C6H9NO4 (P212121): theory against experiment

Volume. Calculations give 7.96 Å³/atom with r²SCAN+rVV10. Experiment gives 8.45 Å³/atom (190 K, diffraction).